Simulation summary

| Compound | Space group | Case | Theory | Remark | Theoretical band-gap energy [eV] | experiment |
|---|---|---|---|---|---|---|
| AuSn₂In | P4/mmm, #123 | - | HSE06 | - | 0.0 | - |
| Rb₃KNa₄S₄ | I4mm, #107 | - | DSH | - | 4.7 | - |
| Ca₄Au | Pm-3m, #221 | - | r²SCAN-L | - | 0.0 | - |
| CsIO₃ | R3m, #160 | - | HSE06 | - | 4.3 | band gap = 4.2 eV (powder) |
| CsBa₂O₆At | R-3, #148 | - | HISS | - | 4.0 | - |
| Mo₂CrMn₃ | R-3m, #166 | - | r2SCAN | - | 0.0 | - |
| InYTe₂ | Cm, #8 | - | N12-SX | - | 0.5 | - |
| Ag₂InBS₄ | I-4, #82 | (001) in-plane biaxial strain of +1% | HSE06 | - | 2.2 | - |
| CuAlSe2 | P42/m | - | RS-DDH | - | 4.0 | CuAlSe2 (chalcopyrite, I-42d): band gap = 2.7 eV (direct) |
| Cs₂AlH₅ | P4/mmm, #123 | - | evGW0@PBEsol | - | 4.4 | - |
| Mg₅S₃Se₂ | Cm, #8 | (001) in-plane biaxial strain of +2.4% | HSE06 | - | 3.9 | - |
| Ba₂SrCaTe₄ | I4/mmm, #139 | - | WC | - | 1.6 | - |
| Tl4As3Bi | P-43m | - | HSE06 | - | 0.0 | - |
| Co₃CuAl₂ | P4mm, #99 | (001) in-plane biaxial strain of -3% | HSE06 | doubtful: the cell isn't fully relaxed | 0.0 | - |
| SrMg5Te6 | C2/m | - | optB86b-vdW | - | 1.0 | - |
| Ga4NP2Sb | P3m1 | -1% uniaxial strain along [1-100] | HSE06 | - | 0.0 | - |
| Hg₂Cd₃S₄Se | R3m, #160 | cell parameters taken from Hg₂Zn₃S₄Se | TPSSh | - | 0.8 | - |
| SbAlO₃ | Pm-3m, #221 | - | r2SCAN | - | 1.5 | - |
| NaK₃TiS₄ | P-43m, #215 | cell parameters taken from NaAg₃TiS₄ | GW (G₀W₀@HSE06) | - | 3.5 | - |
| BSe | R-3m, #166 | - | SG4 | - | 1.6 | - |
| GaAlB2AsP3 | Pm | - | r2SCAN | - | 0.8 | - |
| Sc₄Ga₃N₇ | R3m, #160 | - | vdW-DF3-opt2 | - | 0.6 | - |
| ZnHg₄SSe₄ | Imm2, #44 | cell parameters taken from ZnCd₄SSe₄ | HISS | - | 0.6 | - |
| perovskite KTaO₃ | - | (110)-plane biaxial strain: +1.5%, cell clamped out of plane | PBEsol | - | 2.0 | unstrained KTaO3 (Pm-3m): band gap = 3.5 eV (powder, diffuse reflectance) |
| Sn₂Ge₃ | Imm2, #44 | - | optB88-vdW | - | 0.0 | - |
| LiPdAu₆ | I4/mmm, #139 | - | LAK | - | 0.0 | - |
| W₄SiC₂P | P-6m2, #187 | cell parameters taken from Nb₄SiC₂P | HISS+SOC | - | 0.0 | - |
| Mg₂Si₂PAs₃ | C2, #5 | - | r2SCAN | - | 1.5 | - |
| Sc₃Pd₂Zn₃ | P-62m, #189 | - | LDA | - | 0.0 | - |
| AlB2-type HfB2 | P6/mmm | - | HISS | - | 0.0 | band gap = 0 eV (a metal, no gap) |
| ZnAlBS₄ | I-4, #82 | - | PBEsol | - | 2.9 | - |
| AlGaNP | P1 | - | AM05 | - | 0.0 | - |